Calculated properties

Crystal	Space group	Theory	Calculated band-gap energy [eV]	experiment
Ta	Im-3m	mBEEF	0.00	band gap = 0 eV (a metal, no gap)